- Be4UN4 (P-3m1, no. 164): r²SCAN computed energy band gap 0.0 eV
- LaRu2B2 (Fddd, no. 70): r²SCAN computed energy band gap 0.0 eV
- YOBr (yttrium oxybromide) (I4/mmm, no. 139): HSE computed energy band gap 5.9 eV
- MnPtO4 (P1, no. 1): r2SCAN+rVV10 computed energy band gap 0.9 eV
- MgMnSe2 (Pmma, no. 51): r²SCAN computed energy band gap 1.8 eV
- BaSO4 (F-43m): GGA-PBE computed energy band gap 4.5 eV
- KPtIO6 (P312): G0W0 with spin-orbit coupling computed energy band gap 4.1 eV
- CsHgI3 (P4332, no. 212): GGA-PBE computed energy band gap 2.9 eV
- LiTaO3 (lithium tantalate) (Im-3, no. 204): r²SCAN computed energy band gap 3.7 eV [experiment: LiTaO3 (R3c): band gap = 4.5 eV (UV absorption edge)]
- ZrNiSi (Pnma, no. 62): HSE computed energy band gap 0.0 eV
- Cs2NaLaAs2 (Ibam): HSE06 with spin-orbit coupling computed energy band gap 1.7 eV
- Mg2Ni2MnF10 (P42/mnm, no. 136): r2SCAN+U computed energy band gap 3.6 eV
- Cu2Pt3O8 (C2/m, no. 12): r²SCAN computed energy band gap 0.0 eV
- CsGeI3 (cesium germanium iodide) (R3m, no. 160): rev-vdW-DF2 computed energy band gap 0.8 eV [experiment: band gap = 1.6 eV]
- ThTe2 (thorium ditelluride) (P-3m1, no. 164): HSE computed energy band gap 1.9 eV
- Cs2PdSb2 (Cmcm, no. 63): HSE computed energy band gap 1.3 eV
- orthorhombic germanium monosulfide: HSE computed energy band gap 0.3 eV [experiment: band gap = 1.69 eV (orthorhombic layered, 80 K, optical absorption)]
- M'-erbium tantalate: r²SCAN (remark: 4f levels left out) computed energy band gap 4.6 eV
- MgCu2Be3 (R3m, no. 160): r²SCAN computed energy band gap 0.0 eV
- Th3Pt3Bi4 (I4mm): HSE computed energy band gap 0.0 eV
- Ag2CdI4 (silver cadmium iodide) (I-4, no. 82): HSE computed energy band gap 2.9 eV
- RbKSn2 (C2/c): r²SCAN computed energy band gap 1.1 eV
- Na4HgP2 (R-3m): DD-RSH-CAM with spin-orbit coupling computed energy band gap 2.1 eV
- CaGeO3 (calcium metagermanate) (R-3, no. 148): HSE computed energy band gap 5.8 eV